MgZn4Se5 (I-4m2), -4.5% biaxial strain in the (001) plane / HSE06 / calculated smallest valence-to-conduction band gap at the same k-point: 2.619 eV
TaIrSi (F-43m) / rSCAN / calculated smallest valence-to-conduction band gap at the same k-point: 1.722 eV
Ge1 Si7 (P-4m2), (001) biaxial strain, ε∥ = +4.5%, ε⊥ = 0 / PBEsol0 / calculated smallest valence-to-conduction band gap at the same k-point: 1.604 eV
Föppl-structure lithium peroxide, (11-20) biaxial strain, ε∥ = +2%, ε⊥ = 0 / BEEF-vdW / calculated smallest valence-to-conduction band gap at the same k-point: 2.051 eV [measured: unstrained LiO (P63/mmc): optical gap 3.0 eV (powder, 295 K, UV/Vis diffuse reflectance)]
Fr4Na4Te3Se (I4mm) / HISS / calculated smallest valence-to-conduction band gap at the same k-point: 2.814 eV
Cl1 H1 K2 S1 (P21/m) / LDA+SOC / calculated smallest valence-to-conduction band gap at the same k-point: 3.176 eV
Br3 Sb1 Sr3 (Pm-3m) / HSE06 / calculated smallest valence-to-conduction band gap at the same k-point: 2.300 eV
Ag2 S1 Si1 Sr1 Te3 (Cm) / PBEsol / calculated smallest valence-to-conduction band gap at the same k-point: 1.105 eV
Na3TeH (Pm-3m) / HSE06 / calculated smallest valence-to-conduction band gap at the same k-point: 3.764 eV
Cd2 Li2 Na2 S1 Se3 (C2) / HSE06 / calculated smallest valence-to-conduction band gap at the same k-point: 1.956 eV
InBiO4 (Cmmm), +1.5% biaxial strain in the (001) plane, other dimensions held / HSE06 / calculated smallest valence-to-conduction band gap at the same k-point: 0.762 eV / strain energy: 6.323 meV atom⁻¹ / avg. in-plane stress (+ = tension): 4.751 GPa
Cd1 Mg1 Se2 (R3m), -1.2% [0001] uniaxial strain / GLLB-SC / calculated smallest valence-to-conduction band gap at the same k-point: 2.634 eV
La3 O7 Ta1 (C2221) / SCAN+rVV10 / calculated smallest valence-to-conduction band gap at the same k-point: 4.207 eV [measured: La3 O7 Ta1 (orthorhombic weberite, Cmcm): band gap 4.6 eV]
Al1 B2 N3 (P3m1) / DD-RSH-CAM / calculated smallest valence-to-conduction band gap at the same k-point: 6.684 eV
CsKSeF6 (P312) / HSE06 / calculated smallest valence-to-conduction band gap at the same k-point: 5.870 eV
Al2 Ga1 In3 Sb6 (P31m) / PBE0-1/3 / calculated smallest valence-to-conduction band gap at the same k-point: 1.933 eV